First-principles data

| Compound | Space group | Method | Result | experiment |
|---|---|---|---|---|
| double perovskite Ba2NaO6Re | - | r²SCAN | calculated least direct gap 2.40 eV | - |
| monoclinic Cs2Cu4Se3 | C2/m | the learned potential PET-MAD, at its own relaxed structure and not DFT's | volume, as a learned potential alone relaxes it 24.28 Å³ per atom; formation energy, as a learned potential alone relaxes it -0.577 eV per atom; energy above rivals, as a learned potential alone relaxes it 74 meV per atom | - |
| BaFe2Se4 | Cccm | r²SCAN | largest atomic moment 3.38 μB; magnetisation 0.00 T; lead of parallel spins over the best other order -546 meV per magnetic atom | BaFe2Se4 (I4/m): ordered moment = 2.09 μB (for Fe, at 2 K, by neutron diffraction, on a powder) |
| tetragonal I6K2Po | P42/m | r2SCAN+rVV10 | volume 46 Å³/atom | - |
| orthorhombic AgMoNaO4 | I212121 | r²SCAN | magnetic moment 0.0 μB/atom | - |
| orthorhombic As3CeNiPd4 | Cmcm | r²SCAN | density 9.01 g/cm³; cohesive energy 4.37 eV/atom; states at Fermi level 0.55 per eV per atom | - |
| trigonal Cu2F6KMo | P312 | r2SCAN+U | magnetic moment 0.0 μB/atom | - |
| triclinic Fe2GeO5 | P-1 | r2SCAN+U | density 4.54 g/cm³; energy above competing phases 71 meV/atom | - |
| trigonal Br6MnZr | P-31c | PBEsol+DMFT at 600 K | magnetic ions' share of the states at the poorer edge of that gap 0.0 % | - |
| orthorhombic BLaNi2Pt | Imma | r²SCAN | density 9.80 g/cm³; energy above competing phases 43 meV/atom; cohesive energy 5.69 eV/atom; states at Fermi level 0.51 per eV per atom | - |
| monoclinic B2GeO6Sr | P21/c | PBE0 | magnetic moment 0.0 μB/atom | - |
| double perovskite CoNbO6Sr2 | Fm-3m | HSE | calculated band gap 3.8 eV | - |
| KCrO2 | R3m | GGA-PBE | volume 12 Å³/atom | KCrO2 (R-3m): volume = 11.97 Å³/atom (diffraction) |
| monoclinic LiO4V2 | P2/m | r2SCAN+U | calculated least direct gap 0.60 eV | - |
| orthorhombic Ca5Sn3Sr | Imm2 | HSE | calculated band gap 1.0 eV | - |
| triclinic NiO9P3 | P1 | r²SCAN | formation energy -2.0 eV/atom | - |